Calculations on ordered Hg₀.₅Cd₀.₅S in P3m1, no. 156 with HSE06 yield a calculated lowest direct bandgap of 1.114 eV.
With PBE, we obtain for BST 50/50 in P4/mmm, no. 123 a calculated lowest direct bandgap of 2.115 eV. In the lab, BaSrTi2O6 (alloy, Pm-3m) shows a smallest direct gap of 3.96 eV (film, optical transmittance).
With PBE, we obtain for In₂Al₅P₇ in R3m, no. 160 a calculated lowest direct bandgap of 1.888 eV.
Calculations on PbSi₂N₄ in Cc, no. 9 with PBEsol yield a calculated lowest direct bandgap of 0.969 eV.